Simulation summary

When the (100) surface of CsKPdH4 (space group I-4m2) (12.1 Å film) is calculated with HISS+SOC, the calculated lowest direct band-gap energy E_dir is 4.264 eV.
We ran HSE06 hybrid DFT on Ba₂Cu₂HfS₅(010) surface (space group C2/m, No. 12) (7.8 Å film) and found that its calculated lowest direct band-gap energy E_dir is 2.325 eV.
When Ga₂SSeTe(010) surface (space group Cc, No. 9) (6.9 Å film) is calculated with sX-LDA, the calculated lowest direct band-gap energy E_dir is 1.553 eV.
We ran HSE06 hybrid DFT on the (100) surface of Ba2AgSbO6 (space group I4/m) (11.2 Å film) and found that its calculated lowest direct band-gap energy E_dir is 1.597 eV.
When the (001) facet of rubidium tetrabromoaurate(III) (space group P2₁/c, No. 14) (4.4 Å film) is calculated with GLLB-SC, the calculated lowest direct band-gap energy E_dir is 2.710 eV.
When a (11-20)-oriented film of SrHgO₂ (about 12 Å thick) is calculated with HSEsol, the calculated lowest direct band-gap energy E_dir is 3.744 eV.
When the (100) surface of Al5PAsSb3 (space group Imm2) (8.4 Å film) is calculated with vdW-DF2, the calculated lowest direct band-gap energy E_dir is 1.075 eV.
In the lab, MgZn2O3 (alloy, P63mc) shows a band gap of 3.99 eV (film, optical transmission). When MgZn₂O₃(10-10) surface (space group P-3m1, No. 164) (10.4 Å film) is calculated with r2SCAN meta-GGA, the calculated lowest direct band-gap energy E_dir is 0.278 eV.